Computed values

Compound, Symmetry, Case, Theory, Remark, Result, measured
GeHfMg2O6, R3, "+3.6% [0001] uniaxial strain, lateral dimensions fixed", r²SCAN, -, directionally averaged hole effective mass (harmonic mean) 1.551 m₀; E_strained − E_unstrained 9.952 meV per atom; uniaxial tensile stress (negative in compression) 8.772 GPa, -
Be7CdS5Se3, P3m1, -, WC, -, directionally averaged hole effective mass (harmonic mean) 0.663 m₀, -
CH3N3O2Se, P-1, -, LDA, doubtful, directionally averaged hole effective mass (harmonic mean) 4.344 m₀, -
Se2W, P-6m2, -1.5% (0001) biaxial strain, r²SCAN+D3(BJ), -, directionally averaged hole effective mass (harmonic mean) 1.011 m₀; E_strained − E_unstrained 7.330 meV per atom; average in-plane stress (tensile positive) -3.722 GPa, "Se2W (monolayer, P63/mmc): hole mass 0.45 m_e (monolayer, temperature dependence of Shubnikov-de Haas oscillation amplitude)"
C14H4S12, P-1, "+3% [010] uniaxial strain, lateral dimensions fixed", rVV10, doubtful, directionally averaged hole effective mass (harmonic mean) 1.336 m₀, -
BrClO2Tl2, Pmm2, -, vdW-DF-C09, doubtful, directionally averaged hole effective mass (harmonic mean) 1.868 m₀, -
C4H5N3O2, P1, "+2% [010] uniaxial strain, lateral dimensions fixed", r²SCAN, -, directionally averaged hole effective mass (harmonic mean) 1.722 m₀, -
γ-GeMg2O4, -, -, r²SCAN+D3(BJ), doubtful, directionally averaged hole effective mass (harmonic mean) 0.953 m₀, -